Calculated properties

LAK gives TaNb4VN6 (P-6) (+2% uniaxial strain along [1-100]) a density of states within about 0.4 eV of the Fermi energy of 0.178 states/eV per atom.
PET-MAD-S 1.6+D3(BJ) (machine-learned potential) gives monoclinic titanium trisulfide (#11) (-0.75% biaxial strain in the (001) plane) an E_strain of 0.952 meV per atom and a mean in-plane normal stress in the tension-positive convention of -1.124 GPa.
PBE0 predicts that orthorhombic Al2Se2ClBr (#25) (+2.4% biaxial strain in the (001) plane, other dimensions held) has a calculated minimum direct band gap of 3.065 eV.
MEAM (force field) predicts that α-cobalt (#194) (+2.4% biaxial strain in the (0001) plane) has a cell volume per atom of 11.4 Å3/atom. In the lab, unstrained Co (P63/mmc) shows a volume of 11.08 Å³/atom (diffraction).
PBEsol gives trigonal Ge2SbGaTe5 (#156) (+3% biaxial strain in the (0001) plane, other dimensions held) (remark: doubtful) a density of states within about 0.2 eV of the Fermi energy of 0.256 states/eV per atom.
PBE gives cubic Ga3BIn (#221) a bulk modulus of 58 GPa.
PBEsol gives a sheet of CdTiCl6 (+1.6% biaxial strain in its plane) an ionization potential (IP) of 7.80 eV.
PBE+D3(BJ) predicts that orthorhombic W2S3Te (#44) has a cell parameter a of 3.234 Å, a lattice constant b of 25.82 Å, a c-axis lattice parameter of 5.559 Å, a ρ_calc of 8.460 g/cm3, a ⟨dNN⟩ of 2.458 Å and a minimum distance from S to its nearest neighbors of 2.393 Å.
HSE06@PBE gives tetragonal GaAl2P3 (#119) (on the lattice of GaAl2As3) a calculated band gap of 2.36 eV.
r2SCAN predicts that hexagonal Ge2Sb2Te5 (P-3m1) (+2% uniaxial strain along [11-20], other dimensions held) (remark: doubtful: the gap is so narrow that the bands may be inverted) has a harmonic average of the effective mass of holes over crystal directions of 0.045 m0.
PBE predicts that gold has a ρ_calc of 18.23 g/cm3, a ⟨dNN⟩ of 2.938 Å, a cell parameter a of 4.155 Å and a mean bond length between the Au site and its 12 nearest neighbours of 2.938 Å. As measured, it has a density of 19.31 g/cm³ (fcc) and a = 4.078 Å (fcc, 298 K).
PBEsol gives LaSnAlTiO6 (F-43m) a cell volume per atom of 11.3 Å3/atom.